carbon disulfide [Pnma, no. 62] (pressurized to 2 GPa) was studied in vdW-DF3-opt2 (remark: without LO-TO splitting), where its top optical phonon equals 1521 cm⁻¹. Experimentally, CS2 (Cmce) at ambient pressure has a highest zone-centre phonon of 1530 cm⁻¹ (ATR infrared).